TiAu6In intermetallic (C2/m) was studied in r2SCAN meta-GGA, where its electronic density of states near the Fermi level (within about 0.2 eV) equals 0.322 states/eV per atom.
Fe5RuPd4 (Cmmm) (-3% biaxial strain in the (100) plane) was studied in DFT (PBEsol), where its distance from Fe to its farthest first-shell neighbor equals 2.712 Å and its lattice strain Δd/d0 of the (100) planes equals 3.621 %.
When unstrained Ag6GeSO8 (I41/amd) is measured, the volume is 14.42 Å³/atom (diffraction). Ag6GeSO8 (I4_1/amd) (+0.5% biaxial strain in the (001) plane) was studied in DFT (PBEsol), where its volume equals 13.6 Å³/atom.
Within r2SCAN+rVV10, the barium mercury molybdenum oxide Ba2HgMoO6 (Fm-3m) (remark: doubtful) is found to have a hole effective mass (harmonic mean over directions) of 0.558 m0.
Within SG4, RuNiCu5Al intermetallic (Pmm2) is found to have a volume of 11.8 Å³/atom.
YSCl (Pmmn) was studied in rev-vdW-DF2, where its volume equals 26.4 Å³/atom.
Within PET-OMAD-S (machine-learned potential), Sn3Si6C (Imm2) (+0.5% biaxial strain in the (001) plane) is found to have a strain energy per atom of 0.412 meV atom⁻¹ and an average in-plane stress (tensile positive) of 0.596 GPa.
Within PET-MAD-S 1.6 (machine-learned potential), the lanthanum silver bismuth fluoride LaAgBiF (P4/nmm) (remark: without LO-TO splitting) is found to have a highest optical phonon frequency at Γ of 233 cm-1.
rhombohedral lanthanum aluminium oxide (R-3c) (+2.4% shear strain between [1-100] and [11-20]) was studied in r2SCAN meta-GGA, where its hole effective mass (harmonic mean over directions) equals 1.501 m0, its strain energy per atom equals 2.146 meV atom⁻¹ and its σ_shear equals 2.891 GPa.
Within r2SCAN meta-GGA, the chromium titanium niobium nitride CrTiNbN3 (P3m1) is found to have an electronic density of states near the Fermi level (within about 0.2 eV) of 0.343 states/eV per atom, a spin polarization near the Fermi level of -13.21 % and a highest spin magnetic moment among all atomic sites of 2.583 μB.
the thallium nickel tin telluride Tl2NiSnTe4 (I-42m) was studied in DFT (PBEsol) (remark: doubtful: it relaxed to a cell whose proportions differ from the given one's by over 8%), where its highest spin magnetic moment among all atomic sites equals 0.457 μB.
MgCdZn2O4 (Cmmm) was studied in rSCAN, where its CBM effective mass equals 0.22 m0.
Within PET-MAD-S 1.6 (machine-learned potential), SrZnF4 (Cmcm) is found to have a B0 of 59 GPa.
Within HSE06 hybrid DFT, CaF2-type platinum dialuminide is found to have an electronic density of states near the Fermi level (within about 0.2 eV) of 0.320 states/eV per atom and a mean Fermi velocity ⟨vF⟩ of 12.28 10⁵ m/s.
Experimentally, unstrained WO3 (P21/c) has a volume of 13.22 Å³/atom (diffraction). tungstia (P-42_1m) (+1% biaxial strain in the (110) plane) was studied in MACE-MPA-0 (machine-learned potential), where its volume equals 14.6 Å³/atom.
Within HSE06 hybrid DFT, Ge2Nb2O7 (C2/m) is found to have a theoretical smallest direct gap of 3.289 eV.